First-principles data

Mn3Bi2Se2 [C2/m] | hybrid DFT (HSE06) | calculated band gap Eg: 0.00 eV
trigonal Fe3B7O13F boracite | hybrid DFT (HSE06) | calculated band gap Eg: 4.12 eV
Hf2Pd5Pt5 [C2/m, monoclinic] | DFT (r2SCAN) | calculated band gap Eg: 0.00 eV
RbKCd2P2 [P-3m1] | hybrid DFT (HSE06) | calculated band gap Eg: 1.06 eV
LiCo(PO4)F [P-1, triclinic] | hybrid DFT (HSE06) | calculated band gap Eg: 2.88 eV
Rb6ScS4 [P6_3mc, hexagonal] | hybrid DFT (HSE06) | calculated band gap Eg: 0.00 eV
Ba2AsI [R-3m, rhombohedral] | hybrid DFT (HSE06) | calculated band gap Eg: 1.81 eV
Rb2UBr6 [P2_1/c, monoclinic] | hybrid DFT (HSE06) | calculated band gap Eg: 3.12 eV
Li3Pd [Fm-3m, cubic] | DFT (r2SCAN) | calculated band gap Eg: 0.00 eV
CaPb(CO3)2 [R-3, rhombohedral] | DFT (r2SCAN) | calculated band gap Eg: 4.63 eV
C11H11N3 [C2, monoclinic] | hybrid DFT (HSE06) | calculated band gap Eg: 2.82 eV
CrPSeS3 [C2/m, monoclinic] | hybrid DFT (HSE06) | calculated band gap Eg: 2.16 eV
Lu2Si2O7 [P4_32_12, tetragonal] | hybrid DFT (HSE06) | calculated band gap Eg: 7.03 eV; vs observed: Lu2Si2O7 (C2/m): optical gap 7.15 eV (10 K, exciton peak in synchrotron VUV luminescence excitation)
K3PmTm2O6 [C2/m, monoclinic] | hybrid DFT (HSE06) (remark: 4f levels left out) | calculated band gap Eg: 5.46 eV
Sr6Sb2AsP [P21/c] | hybrid DFT (HSE06) | calculated band gap Eg: 1.55 eV
SrBiBSe4 [C2/m, monoclinic] | hybrid DFT (HSE06) | calculated band gap Eg: 1.72 eV